[r²SCAN+rVV10] RbCuO in I4/mmm: cell volume per atom = 21.2 Å³/atom; vs experimental value: volume = 22.04 Å³/atom (diffraction)
[HSE06+D3] hafnium tin telluride HfSnTe₄ in Cmc2₁: cell volume per atom = 29.0 Å³/atom
[r²SCAN+rVV10] YbMg2Sb2 in P-3m1: cell volume per atom = 27.5 Å³/atom; vs experimental value: volume = 28.24 Å³/atom (diffraction)
[r²SCAN+rVV10] sodium palladium sulfide Na₂Pd₃S₄ in Fmmm: cell volume per atom = 20.2 Å³/atom